DFT results

SevenNet-l3i5 (machine-learned potential) gives sodium metaborate (P2₁/c) an energy of formation of -2.25 eV per atom. When NaBO2 (R-3c) is measured, the formation enthalpy is -977 kJ/mol (298 K).

PBEsol predicts that tetragonal BaFe2As2 (I4/mmm) (+3% biaxial strain in the (001) plane) has a lattice constant a of 4.026 Å, a lattice constant c of 11.86 Å, a density of 6.892 g/cm³, a mean distance to the nearest neighbour of 2.524 Å, a shortest distance from As to its first shell of neighbours of 2.309 Å and a longest distance from As to its first shell of neighbours of 2.309 Å. Experimentally, unstrained BaFe2As2 (tetragonal, I4/mmm) has a = 3.957, c = 12.969 Å (175 K).

r2SCAN predicts that TaSbSe₅ (I4mm) (remark: doubtful: it includes the strain energy of another functional's geometry) has an energy of formation of 0.03 eV per atom.

PBEsol predicts that the zirconium tin sulfide ZrSn₂S₆ (C2/m) (-1.5% isotropic strain within the (001) plane) has a hole mass (harmonic mean over directions) of 1.054 m_e.

PBEsol gives a nanosheet of BiSbSeTe₂ (both in-plane lattice constants changed by +1%) an energy relative to the unstrained cell of 1.311 meV/atom and a mean in-plane stress, positive in tension of 0.785 N/m.

mBJ gives PbMgS2 (P3m1) a hole mass (harmonic mean over directions) of 0.753 m_e.

r2SCAN gives the rhodium iridium oxide RhIrO₄ (Cmmm) a longest distance from O to its first shell of neighbours of 1.994 Å.

PBE predicts that ordered Sn₀.₂₅Ge₀.₁₂₅Si₀.₆₂₅ (Pm) (remark: doubtful: the gap is so narrow that the bands may be inverted) has a hole mass (harmonic mean over directions) of 0.121 m_e.

PBE gives the Zr-Cd compound ZrCd₂ (I4/mmm) (ε_biax = +3% in the (001) plane, all other strains zero) (remark: without LO-TO splitting) a top optical phonon of 132 cm⁻¹.

PBE predicts that the Lu-Pt-Sn compound LuPtSn (P6̄2m) (+3% isotropic strain within the (0001) plane) has a density of states within about 0.2 eV of the Fermi level of 0.321 states/eV per atom and a mean in-plane stress, positive in tension of 3.368 GPa.

MACE-MPA-0+D3(BJ) (machine-learned potential) predicts that ordered K₃Ta₀.₅Nb₀.₅O₈ (C2) (-3% isotropic strain within the (001) plane) has an energy relative to the unstrained cell of 5.754 meV/atom and a mean in-plane stress, positive in tension of -2.004 GPa.

r²SCAN+D3(BJ) gives alpha-BeCl2 (Ibam) (+1.5% uniaxial strain along [001]) a hole mass (harmonic mean over directions) of 2.748 m_e, an energy relative to the unstrained cell of 0.936 meV/atom and a uniaxial stress, positive in tension of 1.125 GPa.

rev-vdW-DF2 gives the iron niobium sulfide FeNbS₄ (Pm) a volume of 17.3 Å³ per atom.

PBE predicts that Al₃PAs₂ (P3m1) has a transverse speed of sound in a polycrystal of 3.630 km/s and an elastic Debye temperature of 424.5 K.

mBJ gives Ti2N2O (Cmc21) (+1.2% shear strain between [100] and [001]) a mean electron mass of 1.08 electron masses.

PBEsol gives BaPbNb2O6 (Fm-3m) a density of 7.774 g/cm³, a mean distance to the nearest neighbour of 2.198 Å, a lattice constant a of 8.119 Å and a mean distance from the Pb site to its 12 nearest neighbours of 2.870 Å.

PBE+D3(BJ) gives TaMoS₃Se (P3m1) (+3% isotropic strain within the (0001) plane) a strain normal to the (0001) plane of -0.898 %.

SCAN predicts that Fe (Fm-3m) has a volume of 9.8 Å³ per atom. Measurements on Fe (Im-3m) find a volume of 11.78 Å³/atom (298 K, diffraction).

PBE predicts that orthorhombic CsPbBr3 (Pnma) (+2% uniaxial strain along [100]) (remark: doubtful: the result may have an error that comes from the set-up or the analysis) has a mean electron mass of 0.68 electron masses.

PBE predicts that Mn2AlSb (P21) (on the lattice of Mn2AlAs) has a net moment of 0.86 μB per atom.

PBE0@PBE predicts that a nanosheet of BO₂N (uniaxial strain of +0.5% in the sheet plane, transverse to the shortest primitive vector) has a calculated band gap of 3.21 eV.

rev-vdW-DF2 predicts that FeO4 (C2/c) (on the lattice of RuO4) has a mean electron mass of 2.23 electron masses.

PBE+D3(BJ) gives 4H-SiC (P63mc) (+0.5% biaxial strain in the (10-10) plane) a volume of 10.5 Å³ per atom. In the lab, unstrained SiC (27-layer polytype, R3m) shows a volume of 10.34 Å³/atom (diffraction).

LDA predicts that Zr₆Al₂CO (C2/m) (+2.4% isotropic strain within the (001) plane) has a volume of 17.3 Å³ per atom.